Calculated properties

GeSiO4 (P21212, #18), Bi at the Ge position, 1 out of 4 | DFT-LDA (remark: doubtful: it includes the strain energy of another functional's geometry) | substitutional energy: 5.03 eV
LuCu5 (F-43m), Zn substituting for Cu (16-fold site), 1 in 20 | GGA-PBEsol | N(E) within ~0.4 eV of EF: 0.480 states/eV per atom
(100) Ga3SbS4 surface (I4/mmm, #139), t_film = 8.2 Å | GGA-PBE (remark: doubtful) | N(E) within ~0.2 eV of EF: 0.395 states/eV per atom
monoclinic ZrO2 (P21/c), (001) surface, 5.2 Å film | GGA-PBE | valence band maximum below the vacuum level: 7.05 eV
HfSSe, neutral vacancy on the Hf sublattice in a sheet, with +2.4% equibiaxial in-plane strain applied to a 36-atom cell | GGA-PBE (remark: doubtful: the moment doesn't fit the electron count, so bands are partly filled on this k-mesh) | M_tot per cell: 1.525 Bohr magnetons | largest local spin magnetic moment μ_spin: 0.366 Bohr magnetons
WMoS3Se (P3m1, #156), Cr at the W position, 1 out of 4 | rev-vdW-DF2 (remark: doubtful) | lattice parameter a: 3.188 Å | c lattice constant: 12.50 Å | ⟨d⟩ from the doped site to its 6 NNs: 2.346 Å | per-atom volume change ΔV/V0: -1.191 %
Hf3ZrSe8 (P2/m, #10), neutral vacancy on the Se sublattice (site 4 of 4), periodic cell with 24 atoms | PBE+D3(BJ) (remark: doubtful: the moment doesn't fit the electron count, so bands are partly filled on this k-mesh) | M_tot per cell: 1.395 Bohr magnetons | largest local spin magnetic moment μ_spin: 0.212 Bohr magnetons
Ga2AlAs2Sb (Imm2, #44), neutral vacancy on the Ga sublattice (next to 4 As), 30-atom cell, μi = μi(pure element) | DFT-LDA (remark: doubtful) | formation energy: 3.22 eV
MnBiS2Cl (C2/m, #12) | HSE | calculated maximum bandgap in the neighbourhood of the Fermi energy: 2.048 eV | calculated energy gap between occupied and unoccupied states: 2.048 eV | largest local spin magnetic moment μ_spin: 4.535 Bohr magnetons
zinc(II) selenide (ZnSe) (I-4m2, #119), neutral H at an interstitial site, Se-rich chemical potentials, 32 atoms per supercell, biaxial ε∥ = +1.2% in (001) | GGA-PBEsol | formation energy: 2.10 eV
K3B2Ta2NbO12 (Amm2) | GGA-PBEsol | V/N: 13.1 Å³ per atom
(11-20) B2NP surface (R3m, #160), t_film = 7.2 Å | GGA-PBEsol | valence band maximum below the vacuum level: 5.03 eV
Ru3IrO8 (Pmmm) | MACE-MPA-0 (machine-learned potential) | Voigt–Reuss–Hill shear modulus: 78.05 GPa | Hill-averaged Young's modulus: 211.4 GPa | ν (Hill average): 0.354
(111) CaF2-type nickel disilicide surface, t_film = 12.6 Å | GGA-PBE | average nearest-neighbour interatomic distance: 2.336 Å | slab thickness d between the centres of the outermost atoms: 10.77 Å | shortest interatomic distance: 2.318 Å
HfSnS2Se2 (Pm) | PET-OMat-S+D3(BJ) (machine-learned potential) (remark: without LO-TO splitting) | highest Γ-point phonon frequency: 312 cm^-1
(100) InAl2As2Sb surface (Imm2, #44), t_film = 6.3 Å | HSE06@PBE | calculated direct gap Eg,dir: 1.165 eV
tantalum metal (Ta) (Im-3m, #229), W substitutional, 1 out of 32 | PET-MAD-S 1.6 (machine-learned potential) | substitutional energy: -0.16 eV
SnSiO4 (C2221, #20) | GGA-PBEsol | calculated Eg: 2.98 eV
(001) Pb3SeTe2 surface (Immm, #71), t_film = 6.7 Å | GGA-PBE | vacuum work function: 4.42 eV
nickel arsenide (NiAs) (Cm, #8), Zn at the As position (site 2 of 2), 1 out of 18 | GGA-PBEsol | lattice parameter a: 6.192 Å | b lattice parameter: 10.73 Å | c lattice constant: 4.980 Å | ⟨d⟩ from the doped site to its 6 NNs: 2.539 Å | per-atom volume change ΔV/V0: -0.457 %
(110) LiAsSe2 surface (C2/m, #12), t_film = 21.6 Å | PBE+D3 (remark: doubtful: it includes the strain energy of another functional's geometry) | E_surf: 0.26 J m-2
InGaAlP3 (P3m1), (11-20) surface, 4.0 Å film | GGA-PBE | valence band maximum below the vacuum level: 5.71 eV
(11-20) Al3PAs2 surface (P3m1, #156), t_film = 7.9 Å | PBE+D3 | E_vac − E_CBM: 4.31 eV
Al2NP (P3m1), (11-20) surface, 5.2 Å film | DFT-LDA (remark: doubtful: it includes the strain energy of another functional's geometry) | E_surf: 0.92 J m-2
CdAs (Pbca), (010) surface, 7.8 Å film | PBE+D3 (remark: doubtful: it includes the strain energy of another functional's geometry) | E_surf: 0.75 J m-2
(0001) Au2Ag surface (P-3m1, #164), t_film = 7.0 Å | r2SCAN+rVV10 (remark: doubtful) | vacuum work function: 5.08 eV
Pb3S2Se (Immm, #71) | DFT-LDA | calculated direct gap Eg,dir: 0.204 eV
sphalerite-type cadmium selenide | PET-OMAD-S (machine-learned potential) | V/N: 28.1 Å³ per atom; vs experiment: CdSe (P63mc): volume = 28.05 Å³/atom (diffraction)
CoTi (Pm-3m, #221) | GGA-PBEsol | lattice parameter a: 2.935 Å | crystal density: 7.018 g/cm^3 | average nearest-neighbour interatomic distance: 2.541 Å | mean nearest-neighbour (NN) distance of cobalt for a coordination number of 8: 2.541 Å; vs experiment: a = 2.99 Å (A2, probably ordered as B2 type)
(001) Hg2P3Cl surface (C2/c, #15), t_film = 7.5 Å | GGA-PBEsol | E_vac − E_CBM: 5.23 eV
CoCu5S8 (R-3m, #166) | r²SCAN | N(E) within ~0.4 eV of EF: 0.699 states/eV per atom | Co3S4–Cu3S4 mixing energy (Fd-3m endmembers as reference): -43.38 meV atom⁻¹
O'3-NaNiO2 (C2/m) | optB88-vdW | magnetic moment: 0.25 Bohr magnetons per atom